| Formula | Space group | Case | experiment | Method | Remark | Result |
|---|---|---|---|---|---|---|
| cubic In4Sb3P | P-43m | - | - | PBE | doubtful | Poisson's ratio from the Hill-averaged bulk and shear moduli 0.335; H_V (empirical estimate) 2.353 GPa; v_L (polycrystal) 3.442 km s⁻¹; speed of sound (shear waves, polycrystal) 1.713 km s⁻¹; Debye temperature from elastic constants 177.7 K |
| orthorhombic Sn3GeO8 | Immm | gallium incorporated on the tin sublattice (site 2 of 2), 1 in 6 | - | LDA | - | substitution energy 1.54 eV |
| YSc2N3 | I4/mmm | (110) surface, 4.6 Å film | - | AM05 | - | electron affinity 2.37 eV |
| monoclinic Nb2Mo2SeS5 | Pm | - | - | LAK | doubtful: it includes the strain energy of another functional's geometry | enthalpy of mixing ΔH_mix from the P21/m end members NbMoSe3 and NbMoS3 7.058 meV atom⁻¹ |
| cubic In4AsSb3 | P-43m | - | - | r2SCAN | doubtful: it includes the strain energy of another functional's geometry | formation energy per atom -0.27 eV atom⁻¹ |
| orthorhombic WMoPt2 | Pmm2 | gold incorporated on the platinum sublattice (site 1 of 2), 25% Au | - | rVV10 | - | density of states within about 0.4 eV of the Fermi energy 0.655 states/eV per atom |
| NiWO4 | P2/c | (001) surface, 7.4 Å film | - | HSE06 | - | magnetic moment 0.33 μB/atom |
| monoclinic PdAs2 | C2/c | (001) slab, 13.3 Å film | - | PBE | - | workfunction 4.62 eV |
| trigonal Zn3SSeTe | P3m1 | - | - | PBE0@PBE | - | calculated band-gap energy 1.86 eV |
| rhombohedral BeGeAs2 | R3m | (11-20) slab, 3.8 Å film | - | revPBE | - | E_vac − E_VBM 5.13 eV |
| wurtzite CdS | P63mc | (10-10) surface, 3.6 Å film | CdS (P63mc): ionisation energy = 7.26 eV (photoemission) | PBE | - | E_vac − E_VBM 5.78 eV |
| Ag2Se | Cmcm | (010) surface, 15.5 Å film | - | PBEsol | - | γ_surf 0.22 J m⁻² |
| orthorhombic Ba2CuO3 | Immm | (001) slab, 6.5 Å film | - | PBEsol+U | doubtful | density of states within about 0.2 eV of the Fermi energy 0.117 states/eV per atom |
| wurtzite CdSe | - | (11-20) slab, 6.4 Å film | - | PBE | doubtful: it includes the strain energy of another functional's geometry | γ_surf 0.25 J m⁻² |
| rhombohedral In5As4Sb | R3m | (11-20) slab, 6.6 Å film | - | LDA | - | electron affinity 4.64 eV |
| PtGe2 | Pnnm | neutral Pt vacancy, 24-atom cell | - | PBEsol | - | average nearest-neighbor outward relaxation at the defect site -0.140 Å; greatest distance moved by any host atom 0.203 Å |
| B2Al3P4As | R3m | Si substituting for P (site 2 of 4), 1 in 16 | - | PBEsol | doubtful: the moment doesn't fit the electron count, so bands are partly filled on this k-mesh | calculated occupied-unoccupied gap 0.000 eV |
| trigonal Ge2Sb2S5 | P-3m1 | 2D slab, 1 layer | - | r2SCAN+rVV10 | - | mean nearest-neighbour (NN) spacing 2.670 Å; thickness between the outermost atoms 12.71 Å; unit-cell parameter a 3.844 Å |
| orthorhombic In5NP3As | Imm2 | - | - | PET-OMat-S (machine-learned potential) | - | volume per atom 24.6 Å3/atom |
| orthorhombic MoGe2 | Pnma | antimony incorporated on the germanium sublattice (10-fold site), 12.5% Sb | - | r2SCAN | - | density of states within about 0.4 eV of the Fermi energy 0.194 states/eV per atom |
| hexagonal HfZrN2 | P-6m2 | - | - | r2SCAN | - | formation energy per atom -1.96 eV atom⁻¹ |
| hcp Cu | P63/mmc | (0001) slab, 8.4 Å film | Cu (Fm-3m): mean surface energy = 1.725 J/m² (crystal-vapor) | PBE | - | γ_surf 1.28 J m⁻² |
| delafossite LaCuO2 | R-3m | - | volume = 18.10 Å³/atom (diffraction) | PBE | - | volume per atom 18.4 Å3/atom |
| monoclinic Sc2AlN3 | P2/m | - | - | PBE | - | formation energy per atom -1.57 eV atom⁻¹ |